Calculated properties

According to r²SCAN, ZrNiSn in P6$_3$mc, no. 186 has a V/N of 18.5 Å³ per atom. As measured, ZrNiSn (F-43m) has a volume of 18.91 Å³/atom (diffraction). According to r²SCAN, Os$_2$AlInO$_8$ in P$\bar{1}$, no. 2 (remark: doubtful) has a V/N of 10.8 Å³ per atom. According to r²SCAN, AgScSnO$_4$ in I$\bar{4}$, no. 82 has a V/N of 17.9 Å³ per atom. According to r2SCAN+SOC, ScAlGe in P21/m has a V/N of 17.9 Å³ per atom.